Calculated properties

## MnBi (space group P63/mmc, hexagonal), FM
PBE results
D(E) averaged from about 0.4 eV below to about 0.4 eV above EF: 0.524 states/eV per atom
electron spin polarization in an energy window around EF: -8.11 %
maximum local spin moment: 3.530 μ_B
experiment: MnBi (P63/mmc): ordered moment 3.5 μB (single crystal, for Mn, 300 K, single-crystal neutron diffraction)